Computed values

Within HSE06 hybrid DFT, Re substituting for Mo (next to 2 Mo and 6 V) in V3Mo4 (R-3) (1 in 16) is found to have a substitution energy of -0.89 eV. Within r2SCAN+D3(BJ), TaW2ReSe8 (Pmm2) is found to have a spin polarisation near the Fermi level of 7.00 %, a largest spin moment on one atom of 0.382 μB and a Poisson's ratio (Hill average) of 0.208. Within r2SCAN meta-GGA, a neutral Ti monovacancy (V(Ti)) in Ti3AuC (Pm-3m, cubic) (40-atom cell, from the pure elements) (remark: doubtful) is found to have a formation energy of 3.75 eV. The (001) surface of LaCuO3 (P21/c) (12.5 Å film) was studied in PBEsol+U+D3(BJ) (remark: doubtful: it includes the strain energy of another functional's geometry), where its surface energy equals 1.23 J/m2. Within r2SCAN+SOC, Na at the Pd position (Na(Pd)) (site 1 of 2) in D022 NbPd3 (I4/mmm, tetragonal) (1 in 27) is found to have a substitution energy of 2.08 eV. Measurements on In0.8Ga0.2As (alloy, zinc blende, F-43m) find a band gap of 0.56 eV (film, 77 K, photoluminescence). Within HSEsol, the (100) surface of In4GaAs5 (I-4) (14.2 Å film) is found to have a calculated band gap of 1.30 eV. Co substituting for Pt in Fe5Pt2PdNi2 (P4/mmm) (25% Co) was studied in PBEsol+DMFT, where its largest lasting moment of a d shell in the paramagnet equals 2.618 μB and its largest instantaneous moment of a d shell equals 2.813 μB. the Co3PdNi (11-20) surface (R3m, rhombohedral) (8.9 Å film) was studied in HSE06 hybrid DFT (remark: doubtful: it includes the strain energy of another functional's geometry), where its surface energy equals 1.30 J/m2. Within PET-OMAD-S (machine-learned potential), the (100) surface of LaIrAuAl5 (Imm2) (10.3 Å film) is found to have a surface energy of 1.32 J/m2. Within WC, Ca at the Sr position (Ca(Sr)) in BaSrAl4 (F-43m, cubic) (1 in 4) (remark: doubtful: it includes the strain energy of another functional's geometry) is found to have a substitution energy of -0.03 eV. MoNi2Si3 (R3m) was studied in DFT (PBEsol), where its volume equals 13.5 Å³/atom. Within AM05, Lu at the Sc position (Lu(Sc)) (8-fold site) in Sc3PtNi2 (P4/mmm, tetragonal) (1 in 12) (remark: doubtful: it includes the strain energy of another functional's geometry) is found to have a substitution energy of 0.12 eV.